DFT results

DFT (LDA) predicts that titanium trialuminide in Fmmm, No. 69 has a mean atomic volume of 15.2 A^3/atom.
modified Tersoff (force field) predicts that hexagonal diamond Si in P63/mmc (+3% biaxial strain in the (10-10) plane) has a mean atomic volume of 20.9 A^3/atom. Measurements on unstrained Si (Fd-3m) find a volume of 20.02 Å³/atom (298 K, diffraction).